Computed values

## SmCo9Si4 (space group I4/mcm)
r²SCAN results
V/N: 12.2 Å³/atom
experimental value: volume 12.45 Å³/atom (diffraction)

## Pb3SiO5 (space group P21)
HSE06 results
V/N: 17.0 Å³/atom

## Ti2P (space group P-62m)
r²SCAN results
V/N: 14.7 Å³/atom

## NiAl7W12O48 (space group P1)
PBE0 results
V/N: 15.6 Å³/atom

## PtGeSb (space group P2/m)
r²SCAN results
V/N: 21.3 Å³/atom

## Cu2CdGeTeSe3 (space group Cm)
HSE06 results
V/N: 24.7 Å³/atom

## K2Ag2ZrSe4 (space group C222)
r²SCAN+rVV10 results
V/N: 28.3 Å³/atom

## LiZnP (space group F-43m)
r²SCAN+rVV10 results
V/N: 15.3 Å³/atom
experimental value: volume 16.08 Å³/atom (diffraction)

## CaY7Cr8Te8O48 (space group P-1)
r²SCAN+U results
V/N: 12.3 Å³/atom

## Na3MoN3 (space group Cc)
r²SCAN results
V/N: 15.0 Å³/atom

## Tl3Cu2Br6 (space group I4/mmm)
r²SCAN results
V/N: 30.2 Å³/atom

## Bi4MgTe7 (space group P-3m1)
r²SCAN+rVV10 results
V/N: 33.7 Å³/atom

## CaNi7Ge12O32 (space group Cm)
r²SCAN+U results
V/N: 10.4 Å³/atom

## TiTa2N4 (space group Cmcm)
r²SCAN results
V/N: 10.6 Å³/atom

## Y6Sb5Te (space group C2/m)
r²SCAN+rVV10 results
V/N: 29.5 Å³/atom

## YPt4In4 (space group P42/nmc)
r²SCAN results
V/N: 22.0 Å³/atom

## Li5TiP3 (space group P21/c)
HSE06 results
V/N: 16.8 Å³/atom

## Li32Ta31MoO64 (space group Cm)
r²SCAN results
V/N: 9.5 Å³/atom

## Mg3InN (space group Pm-3m)
r²SCAN results
V/N: 16.6 Å³/atom

## hexagonal YInO3 (space group P63cm)
r²SCAN+rVV10 results
V/N: 13.9 Å³/atom
experimental value: volume 13.86 Å³/atom (diffraction)

## Cd2Ge2As3N (space group C2)
r²SCAN+rVV10 results
V/N: 21.3 Å³/atom

## NiCN2 (space group R-3m)
r²SCAN+rVV10 results
V/N: 9.7 Å³/atom
experimental value: NiCN2 (P63/mmc): volume 9.98 Å³/atom (293 K, diffraction)

## Hf24Ta24N24Cl (space group Fmm2), no spin
r²SCAN results
V/N: 14.1 Å³/atom

## V5Si4 (space group P41212)
r²SCAN results
V/N: 13.2 Å³/atom

## ordered LiTe0.5S1.5 (space group P21/c)
r²SCAN+rVV10 results
V/N: 20.1 Å³/atom

## IrPS (space group P213)
r²SCAN+rVV10 results
V/N: 15.1 Å³/atom

## Pd4Au3Zn (space group P4/mmm)
r²SCAN results
V/N: 15.8 Å³/atom

## Ca3RuO6 (space group P21/c)
r²SCAN+U results
V/N: 12.7 Å³/atom

## K2NaInAs2 (space group Ibam)
HSEsol results
V/N: 28.6 Å³/atom
experimental value: volume 29.26 Å³/atom (diffraction)

## Bi3AuSe2 (space group Cmmm)
r²SCAN+rVV10 results
V/N: 26.9 Å³/atom

## ZrAu2 (space group I4/mmm)
r²SCAN results
V/N: 18.8 Å³/atom

## BiSc8S4 (space group I4/m)
r²SCAN+rVV10 results
V/N: 20.7 Å³/atom